zhangpeishanite (barium chloride fluoride) by r2SCAN+rVV10 → density 4.63 g/cm³, energy above competing phases -59 meV/atom, cohesive energy 5.18 eV/atom; vs experiment: density 4.51 g/cm³ (tetragonal, 291 K)
rock-salt rubidium iodide by r²SCAN → density 3.48 g/cm³, energy above competing phases -284 meV/atom, cohesive energy 2.73 eV/atom; vs experiment: density 3.55 g/cm³ (cubic, 298 K), cohesive energy 2.71 eV per atom (NaCl structure)
CeAsO (space group I4/mmm) by r²SCAN → volume 19.7 Å³/atom
A15 niobium-germanium by r²SCAN → volume 17.0 Å³/atom; vs experiment: volume 17.25 Å³/atom (diffraction)